Simulation summary

Crystal	Space group	System	expt.	Functional	Remark	Result
zinc-blende AlP	F-43m	-	-	r²SCAN	-	G_H 52.01 GPa; isotropic Young's modulus in the Voigt–Reuss–Hill (VRH) scheme 131.1 GPa; elastic constant C11 137.9 GPa; elastic constant C12 67.49 GPa; elastic constant C44 67.57 GPa
monoclinic Li₂ZrO₃	C2/c	(001) biaxial strain, ε = +3%	-	GLLB-SC	doubtful	hole effective mass m_h* harmonically averaged over directions 1.743 m_0
Na2SO	P31m	-	-	PBE	-	mean atomic volume 18.0 Å³/atom
monoclinic Li₄VF₈	P2	-	-	PBE+U	-	formation energy -3.13 eV/atom
trigonal Zn₂AsI	P3m1	-	-	GW (G₀W₀@PBE)	-	theoretical energy band gap 1.03 eV
tetragonal BaSrZr₂O₆	P4/mmm	-	-	PBEsol	doubtful: it includes the strain energy of another functional's geometry	formation energy -3.39 eV/atom
BaLi2SnSe4	I-42m	-	-	PW91	doubtful: it includes the strain energy of another functional's geometry	formation energy -1.20 eV/atom
tetragonal NaBaV₂F₁₁	I4/m	-	-	r²SCAN	-	largest local spin magnetic moment μ_spin 1.020 μ_B
rhombohedral ScInGa₂O₆	R3	-	-	MACE-MPA-0+D3(BJ) (machine-learned potential)	-	compression modulus 169 GPa
SrCeCuO4	I4mm	at 10 GPa	-	PBE	-	mean atomic volume 12.4 Å³/atom
trigonal Zn₂SSe	P3m1	biaxially strained by +2.4% in the (0001) plane, cell otherwise fixed	-	PBEsol	-	strain energy E_s 11.36 meV per atom; average of the two in-plane principal stresses (tension taken as positive) 3.653 GPa
cubic SrMnO₃	-	at p = 4.5 GPa	-	PBEsol	-	average DOS within approximately ±0.2 eV of the Fermi level 0.412 states/eV per atom; spin polarisation of the electronic states near the Fermi level 98.90 %; G_H 123.8 GPa; isotropic Young's modulus in the Voigt–Reuss–Hill (VRH) scheme 310.0 GPa; elastic constant C11 370.1 GPa; elastic constant C12 127.6 GPa
tetragonal CsMn₂P₂	I4/mmm	biaxially strained by +1.6% in the (001) plane, cell otherwise fixed	-	PBEsol	-	net magnetic moment μ 0.71 Bohr magnetons per atom
Li2FeCuO4	I-4m2	-1% uniaxial strain along [001]	-	PBEsol	-	average Poisson strain 0.327 %
ScAuSi	P-6m2	-	-	PBEsol	doubtful: the average over energy may be far from the value at the Fermi level itself, and can even change the other way	average DOS within approximately ±0.2 eV of the Fermi level 0.370 states/eV per atom
trigonal In₂AlAsSb₂	P3m1	(0001) biaxial strain, ε = +2%	-	PET-OMat-S (machine-learned potential)	-	mean atomic volume 33.0 Å³/atom
Ga₈Te₂Se₅S	-	atomically thin sheet	-	PBE+rVV10L	-	E_vac − E_CBM 3.83 eV
trigonal LiGaO₂	P3m1	-	LiGaO2 (Pna21): volume = 10.75 Å³/atom (diffraction)	SevenNet-l3i5 (machine-learned potential)	-	mean atomic volume 11.1 Å³/atom
trigonal GeTa₂C₂Sn	P3m1	-	-	LDA	-	average DOS within approximately ±0.2 eV of the Fermi level 0.538 states/eV per atom
rhombohedral Cu₃TeS₃Cl	R3m	(101̄0) biaxial strain, ε = -2.4%	-	PBE	doubtful	mean clamped-ion dielectric constant 10.48; n_∞ (orientational average) 3.238
cubic TlPbI₃	Pm3̄m	at p = 4 GPa	TlPbI3 (Cmcm) at ambient pressure: band gap = 2.25 eV (single crystal)	GW (G₀W₀@PBE)	-	theoretical energy band gap 1.37 eV
tetragonal BaCoSnSe₄	I4̄	-	-	PBE	-	mean atomic volume 30.9 Å³/atom
monoclinic Y₂TaNbO₈	C2	uniaxially strained by +1.5% along [001]	-	PBEsol	-	mean atomic volume 12.1 Å³/atom
InGaO3	P63/mmc	-	volume = 11.42 Å³/atom (diffraction)	PBEsol	-	mean atomic volume 11.8 Å³/atom
trigonal V₂HfCN₂	P3m1	-	-	MACE-MPA-0 (machine-learned potential)	-	mean atomic volume 9.8 Å³/atom
orthorhombic TiV₂NbO₈	Cmmm	(100) biaxial strain, ε = -1.2%	-	r²SCAN	-	a 6.548 Å; lattice parameter b 6.469 Å; cell parameter along the c axis 5.848 Å; density 4.969 g/cm³; average nearest-neighbor distance 1.940 Å; minimum first-shell distance around Ti 1.932 Å
tetragonal YCo₂Si₂	I4/mmm	-	-	PBEsol	-	mean atomic volume 14.2 Å³/atom
tetragonal Ba₂ZrHfO₆	P4/mmm	-	-	LDA	doubtful	hole effective mass m_h* harmonically averaged over directions 1.156 m_0
monoclinic W₂Mo₂S₃Se₅	Pm	-	-	HSE06	-	theoretical energy band gap 1.26 eV
tetragonal Mn₃Co₃GaSn	P4mm	-	-	SevenNet-l3i5 (machine-learned potential)	-	frequency of the lowest Γ-point optical mode (negative values denote imaginary frequencies) 99.42 cm^-1
MnBi₂Te₄	-	atomically thin sheet	-	rSCAN	-	largest local spin magnetic moment μ_spin 4.326 μ_B
hexagonal Y₂Ni₁₂As₇	P6̄	-	-	PBE	-	largest local spin magnetic moment μ_spin 0.000 μ_B